Simulation summary

NaTmS2 (R-3m, rhombohedral) by DFT-HSE06 (remark: 4f levels left out) => calculated band gap 3.28 eV
SrCuNi2F8 (Cmmm, orthorhombic) by r2SCAN+U => calculated band gap 1.32 eV
Ba8Bi4OF2 (I4/mmm, tetragonal) by DFT-HSE06 => calculated band gap 0.97 eV
KVCl2F2 (Cmmm) by r2SCAN+U => calculated band gap 1.57 eV
Ca2TiO4 (I4/mmm, tetragonal) by DFT-HSE06 => calculated band gap 3.44 eV
NiC4O4·6H2O (P21/c) by DFT-HSE06 => calculated band gap 4.46 eV
TaRuP (Pnma, orthorhombic) by DFT-HSE06 => calculated band gap 0.00 eV
Bi3InSe6 (R3m) by GW (G₀W₀@r2SCAN) => calculated band gap 1.05 eV [observed: Bi1.5In0.5Se3 (alloy, R-3m): band gap = 0.6 eV (film, optical)]